rhombohedral Ti2Se3 (space group R-3m), -1% strain applied along the [11-20] axis / r2SCAN+rVV10 / calculated E_gap 0.0 eV
hexagonal SiGe (space group P-6m2), +0.75% biaxial strain parallel to (10-10) / TASK / directionally averaged hole effective mass (harmonic mean) 0.197 m_e
3R-NbS2 / rVV10 / B_0 51 GPa [measured: bulk modulus = 57 GPa (3-layer polytype, powder X-ray diffraction in a diamond anvil cell to 14 GPa)]
tetragonal Ru2Ni3PtAl6 (space group P4/mmm) / r²SCAN / volume 13 Å³ per atom
rhombohedral Y4SeO2 (space group R-3m), +0.5% biaxial strain parallel to (11-20) / HSE / volume 20 Å³ per atom
wurtzite GaAs (space group P6_3mc), -1.5% biaxial strain parallel to (11-20) / GGA-PBEsol / volume 22 Å³ per atom [measured: unstrained GaAs (F-43m): volume = 22.59 Å³/atom (diffraction)]
tetragonal Pb2Mg2SSe3 (space group P4mm), +1.5% biaxial strain parallel to (110) / GGA-PBEsol / volume 25 Å³ per atom
rhombohedral Pb7S6Se (space group R-3) / HSE / calculated E_gap 0.9 eV
CO2 (space group Fm-3m) / GGA-PBEsol / E_form 2.1 eV per atom
monoclinic ScBi3Ru2O9 (space group C2/m), P = 15 GPa / r²SCAN / volume 12 Å³ per atom
triclinic Pd2CoNiSb8 (space group P-1), +1.5% biaxial strain parallel to (001) / r²SCAN / volume 22 Å³ per atom
tetragonal Mn2Ga5 (space group P4/mbm), -3% biaxial strain parallel to (001) / PBEsol+DMFT / largest screened d-shell local moment in the paramagnetic phase 1.951 Bohr magnetons / largest equal-time local magnetic moment of any d shell 2.621 Bohr magnetons
triclinic Ca2LaRuO6 (space group P-1) / GGA-PBEsol / E_form -2.4 eV per atom
monoclinic La4SnPTe2 (space group P2/m) / HSE / density of states N(E) averaged over approximately E_F ± 0.2 eV 0.297 states/eV per atom
monoclinic In4SiS4 (space group Cc), +2% strain applied along the [010] axis / HSE / calculated E_gap 0.9 eV
tetragonal Ta4NbW5 (space group P4/mmm) / vdW-DF / density of states N(E) averaged over approximately E_F ± 0.2 eV 0.688 states/eV per atom